First-principles data

In the lab, Mg0.5Zn0.5O (alloy, P63mc) shows a band gap of 4.5 eV (film). MS2 predicts that ordered Mg0.5Zn0.5O [P-4m2] (+0.5% biaxial strain in the (001) plane) has a calculated lowest direct bandgap of 1.944 eV. PET-OMat-S (machine-learned potential) predicts that hcp ruthenium [P63/mmc] (-0.5% biaxial strain in the (0001) plane) (remark: without LO-TO splitting) has a highest optical phonon frequency at Γ of 247 cm⁻¹. SevenNet-l3i5 (machine-learned potential) predicts that Cd2OFCl [Cmme] has a G_Hill of 6.75 GPa, an E_VRH of 19.09 GPa, a Poisson's ratio (Voigt–Reuss–Hill average) of 0.415, a longitudinal wave velocity of the polycrystalline aggregate of 3.379 km s⁻¹, a polycrystalline shear wave velocity of 1.287 km s⁻¹ and a θ_D from elastic constants of 150.5 K. PBE+D3(BJ) gives NbW2MoS8 [P-6m2] a volume per atom of 17.6 Å³/atom. PET-MAD-S 1.6+D3(BJ) (machine-learned potential) predicts that InGa3S4 [P3m1] (+2% biaxial strain in the (0001) plane) has a volume per atom of 23.2 Å³/atom. MACE-MPA-0 (machine-learned potential) predicts that BeHgZn2Te4 [Pm] has a lowest zone-centre optic mode frequency (negative when imaginary) of 23.35 cm⁻¹. GGA-PBEsol gives ordered Hf0.25Ti0.75O2 [C222] (at 12 GPa) a volume per atom of 11.3 Å³/atom. rVV10 predicts that ZnSn3O4 [P4mm] has a reciprocal of the direction-averaged inverse hole effective mass of 0.903 m0. SevenNet-0 (machine-learned potential) gives Sr2MgPb2O7 [P-421m] a lowest zone-centre optic mode frequency (negative when imaginary) of -73.32 cm⁻¹. PBE+D3(BJ) gives Si2CO2 [I-4m2] a D_calc of 3.097 g/cm3, an average nearest-neighbor distance ⟨d_NN⟩ of 1.718 Å, an a of 2.944 Å, a lattice parameter c of 12.39 Å and an avg. NN distance at the Si site (4 neighbors) of 1.762 Å. optB86b-vdW gives ScSi2TaO8 [I-4m2] (+1% uniaxial strain along [001]) a calculated bandgap energy of 3.53 eV. In experiments on CdSe (P63mc), the band gap is 1.7 eV (bulk). LDA gives cadmium selenide [P3221] a calculated lowest direct bandgap of 0.520 eV.